CsCl-type LaHg [Pm-3m] / PBEsol / density of states within about 0.2 eV of the Fermi energy 1.369 states/eV per atom / Fermi velocity averaged over the Fermi surface 3.420 10⁵ m/s / directionally averaged bare plasma frequency 4.868 eV / directionally averaged resistivity–mean free path product 10.12 10⁻¹⁶ Ω m²
F5 K3 Mn1 [P4/mbm] / PBE+U / highest spin magnetic moment among all atomic sites 4.610 Bohr magnetons
CdHgI4 [P-4m2], -1.5% biaxial strain in the (001) plane / PBE+D3(BJ) / E_strain 1.265 meV per atom / direction-averaged in-plane stress σip (positive for tension) -0.319 GPa
HfSTe [P3m1], +2% uniaxial strain along [11-20] / r2SCAN / density of states within about 0.2 eV of the Fermi energy 0.117 states/eV per atom
Al5 In1 N6 [P3m1] / PBEsol / a-axis lattice constant 3.175 Å / c lattice constant 15.46 Å / volumetric mass density 4.108 g/cm³ / mean nearest-neighbour distance 1.907 Å
Bi1 Hf1 Li1 O6 Sr1 [F-43m] / PBE0 / theoretical minimum direct band gap 4.072 eV
PbGeTi2O6 [P4/mmm], on the lattice of PbGeHf2O6 / PBE+U (remark: doubtful) / harmonic mean of the directional hole effective masses 1.178 m_e
Al1 In1 N2 [P3m1], at 6 GPa / r2SCAN / theoretical minimum direct band gap 1.477 eV; vs experiment: Al0.5In0.5N (alloy, wurtzite, P63mc): optical gap 2.56 eV (film, sputtered on sapphire, degenerate n-type 10^20-10^21 cm-3, Burstein-Moss shifted)
Ga2AlAs3 [P3m1] / PET-OMAD-S (machine-learned potential) / V/N 23 Å^3/atom
Mo2 P4 Re1 Ta1 [Pmm2] / PBE / density of states within about 0.2 eV of the Fermi energy 0.376 states/eV per atom
PtNi3Al4 [P4/mmm] / r2SCAN / a-axis lattice constant 2.881 Å / c lattice constant 11.94 Å / volumetric mass density 8.026 g/cm³ / mean nearest-neighbour distance 2.506 Å
Al1 In1 Se1 Te1 [P3m1], +1.6% biaxial strain in the (0001) plane, other dimensions held / LDA / theoretical minimum direct band gap 0.367 eV
MgCu2ZnO4 [Pmmm] / r2SCAN / density of states within about 0.2 eV of the Fermi energy 0.347 states/eV per atom
Cs2CuBiBr6 [P4/mmm] / PET-MAD-S 1.6 (machine-learned potential) / V/N 35 Å^3/atom
Ba2GaTaO6 [Fm-3m] / HSE06@PBE / theoretical bandgap energy 5.8 eV
Ca3 S1 Se2 [P-6m2] / PBE+D3 / V/N 25 Å^3/atom
Ge1 N4 Si1 Sn1 [Pm], -1% uniaxial strain along [100] / PBE+D3(BJ) / theoretical bandgap energy 1.8 eV
gamma-germanium(IV) nitride / PBE / volumetric mass density 6.331 g/cm³ / mean nearest-neighbour distance 1.945 Å / a-axis lattice constant 8.314 Å / minimum pair distance r_min around Ge sites 1.919 Å; vs experiment: density 6.57 g/cm³ (γ, spinel), a = 8.213 Å (γ, spinel)
pyrochlore Pb2Nb2O7, -0.8% biaxial strain in the (001) plane / LDA (remark: doubtful) / harmonic mean of the directional hole effective masses 1.755 m_e
ScNbO4 [Cmmm], +3% uniaxial strain along [010], other dimensions held / PBE / E_strain 8.120 meV per atom / applied uniaxial stress (σ > 0 for tension) 6.962 GPa
Li1 O6 Sb1 Sr3 [R-3c] / revPBE / V/N 15 Å^3/atom
F7 Fe2 Na2 Rb1 [I4/mmm] / PBE+U / a-axis lattice constant 4.235 Å / c lattice constant 19.80 Å
As3 Nb4 P1 [C2], -0.8% biaxial strain in the (010) plane / r2SCAN / longest Nb bond length in the first coordination shell 2.624 Å / strain perpendicular to the (010) plane 0.758 %
Cd2 Mg1 Se3 [P2_1] / HSE03 / theoretical minimum direct band gap 2.001 eV
8H-zinc(II) sulfide / mBJ / harmonic mean of the directional hole effective masses 0.597 m_e; vs experiment: ZnS (phase not stated): hole mass 0.57 m_e (weighted average)
Al1 Ga2 O6 Sc1 [R3] / r2SCAN / theoretical minimum direct band gap 4.883 eV
Bi1 Ge2 Sb1 Te5 [P3m1] / rVV10 / V/N 32 Å^3/atom
BaMnPd2 [P4/mmm] / SevenNet-l3i5 (machine-learned potential) (remark: without LO-TO splitting) / highest Γ-point phonon frequency 178 cm^-1
hexagonal chromium monotelluride, -1% biaxial strain in the (0001) plane / PBE (remark: not the ground state) / density of states within about 0.2 eV of the Fermi energy 1.220 states/eV per atom / Fermi velocity averaged over the Fermi surface 2.944 10⁵ m/s / highest spin magnetic moment among all atomic sites 3.326 Bohr magnetons / E_strain 0.798 meV per atom / direction-averaged in-plane stress σip (positive for tension) -0.563 GPa; vs experiment: unstrained CrTe (NiAs type, P63/mmc): ordered moment 2.45 μB (for Cr)
Ge2 Si3 Sn1 [P3m1], +2% uniaxial strain along [1-100], other dimensions held / PW91 / density of states within about 0.2 eV of the Fermi energy 0.045 states/eV per atom
Ge1 Se4 Sn1, free-standing 2D crystal, +3.2% biaxial strain in its plane / PBE0@PBE / theoretical minimum direct band gap 1.740 eV
B1 yttrium monosulfide / r2SCAN / V/N 21 Å^3/atom; vs experiment: volume 20.65 Å³/atom (diffraction)